Crystal, Symmetry, Case, Functional, Volume [Å³ per atom], expt.
ordered Hf0.5Zr0.5O2, Pc, 16 GPa, PET-OMAD-S (machine-learned potential), 10, -
Ag2 Te1, Cmce, -, DFT (r2SCAN), 24, "Ag2 Te1 (P21/c): volume = 22.56 Å³/atom (297 K, diffraction)"